DFT results

According to HSE06@PBE, AlAsO4 in I-4 (-1% uniaxial strain along [001]) has a calculated E_g of 6.39 eV.

At the GGA-PBE level, Zr2TiN3 in C2/m, no. 12 (ε_[010] = -0.8%, uniaxial) shows a calculated E_g of 0.00 eV.

At the GGA-PBEsol level, La2MnScO6 in P4/mmm (at 3 GPa) (remark: doubtful) shows a maximum site-projected spin moment of 3.012 Bohr magnetons.

At the GFN1-xTB (tight binding) level, GeSnSi4N8 in P1, no. 1 (ε_[100] = -1.2%, uniaxial) shows a conduction-band effective mass of 0.78 m_0.

At the MACE-MPA-0 (machine-learned potential) level, HfTiS4 in P2_1/m, no. 11 shows a compression modulus of 73 GPa.

At the LDA level, InGa2AsSb2 in I-4m2 (+0.5% uniaxial strain along [100]) shows a cell volume per atom of 27.8 Å3/atom.

At the PBE+U level, YCuCr3O8 in P3m1 shows a cell volume per atom of 11.9 Å3/atom.

At the MACE-MPA-0 (machine-learned potential) level, columbite TiO2 (-0.75% (100) biaxial strain) shows an energy relative to the unstrained structure of 1.047 meV atom⁻¹ and an average in-plane stress (tensile positive) of -2.134 GPa.

According to GGA-PBEsol, Fe6GaAs in P-6m2, no. 187 (↑↓↑↓ spin stacking of (0001) planes) has a density of states within about 0.2 eV of the Fermi energy of 1.080 states/eV per atom and a maximum site-projected spin moment of 1.935 Bohr magnetons.

According to r²SCAN, TiTa2Nb3N6 in P3m1, no. 156 has a density of states within about 0.4 eV of the Fermi energy of 0.282 states/eV per atom.

According to GGA-PBE, Mn2HgSn in Pmmm, no. 47 (+3% (100) biaxial strain) has a magnetic moment of 0.00 Bohr magnetons per atom.

According to GGA-PBEsol, BaZrO3 in I4/mcm, no. 140 has a calculated minimum vertical band gap of 3.001 eV. Measurements on BaZrO3 (cubic perovskite, Pm-3m) find a smallest direct gap of 4.89 eV (UV-visible transmittance).

According to HSE06+D3(BJ)-ATM, ScInCd2Al2O8 in Pm has a calculated E_g of 3.01 eV.

At the WC level, KCrF3 in Pm-3m, no. 221 (remark: doubtful: it includes the strain energy of another functional's geometry) shows an E_f of -2.44 eV atom⁻¹.

According to GGA-PBEsol, a freestanding sheet of CrI3 (both in-plane lattice constants changed by +3%) has a valence band maximum below the vacuum level of 5.77 eV.

According to r²SCAN, 10H-SiC in P3m1, no. 156 (ε_[1-100] = -1%, uniaxial) has a cell volume per atom of 10.2 Å3/atom. In experiments on unstrained SiC (P3m1), the volume is 10.34 Å³/atom (diffraction).